Calculations on a free-standing 2D crystal of V2O5 (biaxial in-plane strain ε = +1.5%) with HSEsol yield a calculated bandgap of 2.83 eV.
Calculations on Li2BrCl (space group #123) with r2SCAN yield a calculated bandgap of 6.59 eV.
With PBEsol, we obtain for Cu2SrN2 (space group #10) (+1.5% equibiaxial strain in (010)) a calculated bandgap of 0.00 eV.
Calculations on sperrylite (PtAs2) with LDA yield a calculated bandgap of 0.16 eV. Experiment gives it a band gap of 0.5 eV (ceramic, thermal gap, approximate, resistivity vs temperature).
Calculations on NiCoGe4 (space group #129) with WC yield a calculated bandgap of 0.00 eV.
With PBE, we obtain for zinc blende FeN (+1.5% equibiaxial strain in (001)) a calculated bandgap of 0.00 eV.
With HSE06@PBE, we obtain for GaIn3O6 (space group #155) (50% unlike-species pairs, R32 ordering) a calculated bandgap of 2.57 eV.
Calculations on Ag2ClBr (space group Amm2) (on the lattice of In2ClBr) with PBEsol yield a calculated bandgap of 0.71 eV.
With PBE0@PBE, we obtain for CSi3O8 (space group #65) a calculated bandgap of 4.89 eV.
With WC, we obtain for Sn2InN (space group #194) a calculated bandgap of 0.00 eV.
With HSE03, we obtain for a free-standing 2D crystal of ZrHf3Se8 (+6% uniaxial strain along the shortest lattice vector) a calculated bandgap of 1.15 eV.
With HSE06, we obtain for TiSiC2 (space group P63mc) (+1.6% biaxial strain in the (11-20) plane) a calculated bandgap of 1.87 eV.
With HSE06@PBE, we obtain for willemite-II Si3N4 (under 15 GPa) a calculated bandgap of 5.63 eV. Experimentally, Si3N4 (amorphous) at ambient pressure has a band gap of 5.0 eV (approximate value).
With GFN1-xTB (tight binding), we obtain for WMoS4 (space group #12) (+1% biaxial (100) strain at constant perpendicular cell length) a calculated bandgap of 1.80 eV. Measurements on unstrained WMoS4 (alloy, P63/mmc) find a band gap of 1.4 eV (photoluminescence at ambient conditions).
Calculations on BeGeP2 (space group #160) with PBE (remark: doubtful: so small a gap may close between the k-points) yield a calculated bandgap of 0.06 eV.
Calculations on InRbS2 (space group #122) with HSE06@PBE yield a calculated bandgap of 2.85 eV.